Computed values

| Compound | Space group | System | Theory | Remark | Result | experimental value |
|---|---|---|---|---|---|---|
| YPb2TaO6 | Amm2 | (010) surface, 12.4 Å film | PBE | - | calculated direct band gap 2.932 eV | - |
| rocksalt CdO | - | - | optB88-vdW | doubtful | DOS near EF (about ±0.4 eV) 0.044 states/eV per atom | - |
| ordered Hf₀.₅Ti₀.₅Ge | Amm2 | (010) facet, thickness t = 5.7 Å | PBEsol | - | DOS near EF (about ±0.2 eV) 0.855 states/eV per atom | - |
| ordered ZnTe₀.₂₅S₀.₇₅ | P4̄3m | I incorporated on the Te sublattice, substitution level 1/4 | PBEsol | doubtful: it includes the strain energy of another functional's geometry | ΔE_sub 0.81 eV | - |
| B1 SrTe | - | neutral Sr-site vacancy, supercell size: 32 atoms | r2SCAN | doubtful: the moment doesn't fit the electron count, so bands are partly filled on this k-mesh | calculated largest eigenvalue gap in the neighborhood of the Fermi level 2.215 eV; calculated gap between the highest occupied and lowest unoccupied levels 0.000 eV | undoped SrTe (Fm-3m): smallest direct gap = 3.6 eV (optical spectroscopy) |
| rutile RuO₂ | - | (001) facet, thickness t = 4.6 Å | r2SCAN | - | DOS near EF (about ±0.2 eV) 0.537 states/eV per atom | - |
| Cu1 Pt1 Sn2 | - | (101̄0) surface slab, ≈11 Å thick, Sn → Ge substitution at the outermost Sn sites | PBE | - | work function φ 4.51 eV | - |
| In3P2As | P3m1 | neutral P-on-As antisite, 24-atom cell, from the pure elements | PBE | - | energy of formation -0.08 eV | - |
| C1 Si1 | Ama2 | (100) facet, thickness t = 5.7 Å | AM05 | - | DOS near EF (about ±0.2 eV) 0.338 states/eV per atom | - |
| Ge1 O4 Ti1 | Cmmm | neutral Ge-site vacancy, supercell size: 24 atoms | LDA | - | total magnetic moment per cell 4 Bohr magnetons; largest on-site spin moment 1.040 Bohr magnetons | - |
| Au | - | - | r2SCAN | - | DOS near EF (about ±0.4 eV) 0.288 states/eV per atom | - |
| Br1 Cl2 In4 N3 | Cm | - | PBEsol | - | formation energy -0.14 eV atom⁻¹ | - |
| antifluorite Li₂Se | Fm3̄m | (110) facet, thickness t = 4.3 Å | RPBE | - | IP 4.83 eV | - |
| As1 O1 Ta1 | P2₁/c | - | PBEsol | - | DOS near EF (about ±0.4 eV) 0.415 states/eV per atom | - |
| Ba1 O3 Ti1 | Pm3̄m | - | r2SCAN | - | mean atomic volume 12.8 Å^3/atom | volume = 12.87 Å³/atom (diffraction) |
| CaMgHf2P4 | P4/mmm | Au substituting for Mg, 1 in 8 | rev-vdW-DF2 | - | DOS near EF (about ±0.4 eV) 0.246 states/eV per atom | - |
| W | - | (111) facet, thickness t = 10.9 Å | r2SCAN+rVV10 | - | DOS near EF (about ±0.2 eV) 0.459 states/eV per atom | - |
| ordered Cs₀.₅Rb₀.₅H | P4/mmm | - | PBE | doubtful: it includes the strain energy of another functional's geometry | ΔH_mix relative to RbH (Fm3̄m) and CsH (Fm3̄m) 10.52 meV atom⁻¹ | - |
| Au3 Pd1 | I4/mmm | (100) facet, thickness t = 6.1 Å | PBEsol | - | E_surf 1.42 J/m^2 | - |
| B2 C1 La1 Ni2 | I4/mmm | - | PBEsol | - | lattice parameter along the a axis 3.750 Å; lattice parameter c 9.708 Å; density ρ 7.052 g/cc; average nearest-neighbor distance ⟨dNN⟩ 1.887 Å; shortest interatomic distance 1.493 Å | a = 3.793 Å (298 K) |
| ordered Mg₀.₅Zn₀.₅O | P4̄m2 | neutral O-site vacancy, 32-atom simulation cell, with respect to the elemental phases | LDA | - | energy of formation 5.36 eV | - |
| Al1 As5 In5 P1 | P1 | neutral antisite P on the As sublattice (site 2 of 5), 24-atom simulation cell, with respect to the elemental phases | PBEsol+D3 | doubtful: it includes the strain energy of another functional's geometry | energy of formation 0.02 eV | - |
| Cr1 Mo1 N4 W2 | P3̄m1 | - | PBEsol | doubtful | lattice parameter along the a axis 2.823 Å; lattice parameter c 11.03 Å | - |
| S1 Te1 W1 | P6̄m2 | - | r2SCAN+rVV10 | - | lattice parameter along the a axis 3.341 Å; lattice parameter c 26.75 Å | - |
| phenacite-type Ge₃N₄ | - | (0001) facet, thickness t = 4.7 Å | PBE | - | average nearest-neighbor distance ⟨dNN⟩ 1.816 Å; z_max − z_min of the slab's atomic positions 3.855 Å; shortest interatomic distance 1.762 Å | - |
| La2 Ni1 Si3 | P6̄m2 | (112̄0) facet, thickness t = 8.1 Å | PBE | - | work function φ 3.58 eV | - |
| LuYO3 | P3m1 | (11-20) surface, 7.2 Å film | BLYP | - | IP 4.33 eV | - |
| corundum-type In₂O₃ | R3̄c | - | HSE06@PBE | - | calculated largest eigenvalue gap in the neighborhood of the Fermi level 2.640 eV; calculated gap between the highest occupied and lowest unoccupied levels 2.640 eV | optical gap = 3.7 eV (corundum (α)) |
| NiTi2 | Fm-3m | neutral Ni vacancy, 24-atom cell, Ni-rich | PET-OMat-S (machine-learned potential) | - | energy of formation 1.96 eV | - |
| WReS4 | C2/m | sheet, 1 layer | LDA | - | work function φ 4.52 eV | - |
| Cd3 Mg1 S6 Zn2 | P3m1 | neutral Zn-site vacancy (site 2 of 2), supercell size: 36 atoms | LDA | doubtful: the moment doesn't fit the electron count, so bands are partly filled on this k-mesh | calculated largest eigenvalue gap in the neighborhood of the Fermi level 1.301 eV; calculated gap between the highest occupied and lowest unoccupied levels 0.000 eV | - |
| ordered Ga₀.₅Al₀.₅N | P3m1 | (112̄0) facet, thickness t = 9.5 Å | PBEsol | - | electron affinity (EA) 3.63 eV | - |